Computed values

Q: What does Stillinger-Weber (force field) give for ordered Cd0.4Hg0.6Te (R3m, No. 160) ((0001) plane strained biaxially by -1%) (remark: without LO-TO splitting)?
A: The highest zone-center phonon is 200 cm-1.

Task: estimate the DFT (PBEsol) result for BiAuLaNa (F-43m, No. 216).
Answer: formation energy -0.64 eV/atom

Q: What does PET-MAD-S 1.6 (machine-learned potential) give for B2 AlNi (Pm-3m, No. 221) (uniaxially strained by +2% along [110], zero transverse strain) (remark: without LO-TO splitting)?
A: The highest zone-center phonon is 305 cm-1.

Q: What does hybrid DFT (HSE06) give for VAg (Pmma) (remark: doubtful: it includes the strain energy of another functional's geometry)?
A: The formation energy is 0.51 eV/atom.

Q: What does DFT-LDA give for Bi2CaO6 (P-31m, No. 162)?
A: The mean electronic relative permittivity is 4.604 and the long-wavelength refractive index (mean over directions) is 2.146.

Task: estimate the DFT (r2SCAN) result for La2Ge2Se (R-3m, No. 166) (under 2 GPa).
Answer: density of states within about 0.2 eV of the Fermi level 0.340 states/eV per atom

Q: What does DFT (PBEsol) give for ordered KInSi0.5Ge1.5O6 (P1, No. 1)?
A: The lowest optical phonon at the zone centre (negative if imaginary) is 72.14 cm⁻¹, the mean electronic relative permittivity is 3.483 and the long-wavelength refractive index (mean over directions) is 1.866.

Experimentally, unstrained GeO2 (P42/mnm) has an electronic permittivity of 4.1 (in the basal plane). Experimentally, unstrained GeO2 (quartz, P3121) has a refractive index of 1.735.
Task: estimate the DFT (PBEsol) result for alpha-cristobalite GeO2 (P41212) (+3% biaxial strain in the (110) plane, other dimensions held).
Answer: lowest optical phonon at the zone centre (negative if imaginary) 62.44 cm⁻¹, mean electronic relative permittivity 2.889 and long-wavelength refractive index (mean over directions) 1.700

Task: estimate the AM05 result for Al4Zn3La2In (P-4m2, No. 115).
Answer: formation energy -0.40 eV/atom

Task: estimate the PET-OMat-S (machine-learned potential) result for zinc-blende HgSe (biaxially strained by +2% in the (110) plane, cell otherwise fixed).
Answer: energy relative to the unstrained cell 6.749 meV/atom and mean in-plane stress, positive in tension 1.698 GPa

Task: estimate the hybrid DFT (HSE06) result for CuLi4 (I4/mmm, No. 139).
Answer: theoretical band gap 0.00 eV

Task: estimate the PET-OMat-S (machine-learned potential) result for ZnNiY2Si2 (Pmm2, No. 25) (under 10 GPa).
Answer: volume 17.0 Å³/atom

Task: estimate the hybrid DFT (HSE06) result for SnCuHf (P-6m2, No. 187) (remark: without LO-TO splitting).
Answer: highest zone-center phonon 217 cm-1

Q: What does SevenNet-0 (machine-learned potential) give for La3SnO (Pm-3m) (+1.6% biaxial strain in the (001) plane, other dimensions held) (remark: without LO-TO splitting)?
A: The highest zone-center phonon is 153 cm-1.

Task: estimate the DFT (PBEsol) result for BaPtAl2 (R-3m).
Answer: elastic constant C13 22.48 GPa, elastic constant C33 89.79 GPa, elastic constant C44 19.66 GPa, Drude plasma energy (mean over directions) 4.807 eV, Drude plasma energy (in the basal plane) 5.586 eV and Drude plasma energy (along c) 2.628 eV

Q: What does HISS give for In6P3AsSb2 (P3m1) (-1.5% uniaxial strain along [1-100], other dimensions held)?
A: The theoretical band gap is 0.34 eV.

Q: What does r2SCAN+rVV10 give for HgCN2 (P21/c) (-2.4% uniaxial strain along [001])?
A: The lowest optical phonon at the zone centre (negative if imaginary) is 29.96 cm⁻¹.

When ZnO (wurtzite, P63mc) is measured, the band gap is 3.37 eV (bulk).
Task: estimate the GW (G₀W₀@r2SCAN) result for ZnO (P6_3mc, No. 186).
Answer: theoretical smallest direct gap 2.209 eV

Q: What does DFT (r2SCAN) give for AlPdHf4 (I422, No. 97) (remark: without LO-TO splitting)?
A: The highest zone-center phonon is 346 cm-1.

Task: estimate the PBEsol on HSE06 bands with spin–orbit coupling result for ordered In0.25Ga0.25Al0.5P (Amm2, No. 38).
Answer: electron mobility at 300 K (mean over directions) 242.0 cm²/(V s) and hole mobility at 300 K (mean over directions) 221.9 cm²/(V s)

Task: estimate the PET-OMat-S (machine-learned potential) result for CoFe2 (P-3m1, No. 164) ((0001) plane strained biaxially by -3%).
Answer: lowest optical phonon at the zone centre (negative if imaginary) 208.5 cm⁻¹

Q: What does M08-SO give for YLiO2 (P63/mmc)?
A: The theoretical smallest direct gap is 6.948 eV.

Task: estimate the Stillinger-Weber (force field) result for Zn2SSe (P-4m2) (at 4.5 GPa).
Answer: volume 20.3 Å³/atom

Q: What does PET-MAD-S 1.6 (machine-learned potential) give for InAgTe2O8 (C2/m, No. 12) ((001) plane strained biaxially by -1.5%)?
A: The lowest optical phonon at the zone centre (negative if imaginary) is 59.15 cm⁻¹.

Task: estimate the DFT-LDA result for Bi2MgO6 (P4_2/mnm, No. 136) ((001) plane strained biaxially by +0.5%).
Answer: volume 12.8 Å³/atom

Task: estimate the DFT (PBEsol) result for Al2InN3 (P3m1, No. 156) ([0001] axis strained uniaxially by +1.5%).
Answer: energy relative to the unstrained cell 2.768 meV/atom and uniaxial stress, positive in tension 5.109 GPa

Q: What does DFT (PBEsol) give for SrB2PtO6 (R-3, No. 148)?
A: The volume is 11.4 Å³/atom.

Task: estimate the MACE-MPA-0 (machine-learned potential) result for CoSi (Pnma) (+1.2% biaxial strain in the (001) plane).
Answer: energy relative to the unstrained cell 3.052 meV/atom and mean in-plane stress, positive in tension 3.476 GPa

Q: What does SevenNet-l3i5 (machine-learned potential) give for Hf2TiCN2 (Imm2)?
A: The shear modulus (Hill average) is 138.2 GPa, the Young's modulus (Hill average) is 347.8 GPa, the Poisson's ratio (Hill average) is 0.259, the longitudinal speed of sound in a polycrystal is 6.256 km/s, the transverse speed of sound in a polycrystal is 3.569 km/s and the elastic Debye temperature is 525.4 K.

Task: estimate the DFT (PBEsol) result for HfRb2Br6 (I4/m, No. 87) (remark: without LO-TO splitting).
Answer: highest zone-center phonon 201 cm-1

Task: estimate the DFT (r2SCAN) result for InPt3 (P6_3/mmc, No. 194).
Answer: resistivity from phonons at 300 K (in the basal plane) 54.98 μΩ cm, resistivity from phonons at 300 K (along c) 24.29 μΩ cm, electron-phonon coupling constant λ 0.468 and electrons' mean free path at 300 K 3.815 nm

Task: estimate the LAK result for AlAuHf (F-43m, No. 216).
Answer: formation energy -0.51 eV/atom